First-principles data

## Ba₂LaRuO₆ (R-3, No. 148)
optB88-vdW results
net magnetic moment μ: 0.30 μB per atom

## (001)-oriented NaCl-type GdN surface, 9.8 Å thick film
DFT-LDA results
net magnetic moment μ: 3.50 μB per atom

## NiBr₂ (R-3m, No. 166)
DFT-LDA results
net magnetic moment μ: 0.67 μB per atom

## Ag, film with its surfaces parallel to the (001) planes, around 10 angstroms thick, outermost silver swapped out for iron
DFT-LDA results
net magnetic moment μ: 1.23 μB per atom

## (110)-oriented FeCo₂Pt surface (Pmmm, No. 47), 8.4 Å thick film
DFT (PBEsol) results
net magnetic moment μ: 1.65 μB per atom

## LaGd3Pt4Bi4 (P-43m)
DFT (PBE) results
net magnetic moment μ: 1.75 μB per atom

## Na2CoRuO4 (C2/m), (010) surface, 6.1 Å film
DFT (PBE) results
remark: doubtful
net magnetic moment μ: 0.56 μB per atom

## Co (Cmcm, No. 63)
DFT-LDA results
net magnetic moment μ: 1.57 μB per atom
experimental value: Co (P63/mmc): saturation moment per atom 1.716 μB (extrapolated to 0 K)

## PdAu, film with its surfaces parallel to the (11-20) planes, film thickness ~7 Å, {110}-oriented with respect to the parent cubic axes, Ni in place of the outermost Pd
DFT (PBEsol) results
net magnetic moment μ: 0.21 μB per atom

## Ba4Sn2TiRuO12 (I4/mmm)
AM05 results
net magnetic moment μ: 0.10 μB per atom

## CdMnTe2 (P-3m1), (11-20) surface, 6.2 Å film
DFT (PBEsol) results
net magnetic moment μ: 1.17 μB per atom

## BaCuF₄ (Cmc2₁, No. 36)
r2SCAN meta-GGA results
net magnetic moment μ: 0.17 μB per atom

## (100)-oriented NiCu surface (C2/m, No. 12), 12.1 Å thick film
vdW-DF-C09 results
net magnetic moment μ: 0.14 μB per atom

## MnFe₃N (R-3m, No. 166)
RPBE results
net magnetic moment μ: 1.20 μB per atom

## Fe₅Ni₂ (C2/m, No. 12)
DFT (PBEsol) results
net magnetic moment μ: 1.86 μB per atom

## (110)-oriented bcc Fe surface, 10.0 Å thick film
DFT (PBE) results
net magnetic moment μ: 2.39 μB per atom

## (100)-oriented Cu2Sb-type Fe₂As surface, 9.2 Å thick film
r2SCAN+rVV10 results
net magnetic moment μ: 1.79 μB per atom

## MgMn₆Ge₆ (P6/mmm, No. 191)
r2SCAN meta-GGA results
net magnetic moment μ: 1.07 μB per atom
experimental value: saturation moment per atom 0.9385 μB (polycrystal, in a saturating field, 5 K, magnetisation at 9 T)

## (11-20)-oriented CrNiTe₂ surface (P-3m1, No. 164), 4.0 Å thick film
DFT (PBE) results
remark: doubtful
net magnetic moment μ: 0.52 μB per atom

## (11-20)-oriented Cr₂SbTe surface (P-6m2, No. 187), 4.0 Å thick film
DFT-LDA results
net magnetic moment μ: 1.51 μB per atom

## PtPdNi2 (Pmmm), (110) surface, 8.7 Å film
DFT (PBEsol) results
net magnetic moment μ: 0.55 μB per atom

## MnCoB₂ (Pmc2₁, No. 26)
DFT (PBE) results
net magnetic moment μ: 0.49 μB per atom
experimental value: Co0.5Mn0.5B (alloy, Pnma): saturation moment per atom 0.4245 μB (VSM)

## (100)-oriented FeAlF₅ surface (Immm, No. 71), 5.4 Å thick film
DFT (PBEsol) results
net magnetic moment μ: 0.57 μB per atom

## Fe₄Co, film with its surfaces parallel to the (100) planes, film thickness ~11 Å, {211}-oriented with respect to the parent cubic axes, Mn in place of the outermost Fe
DFT (PBE) results
net magnetic moment μ: 2.48 μB per atom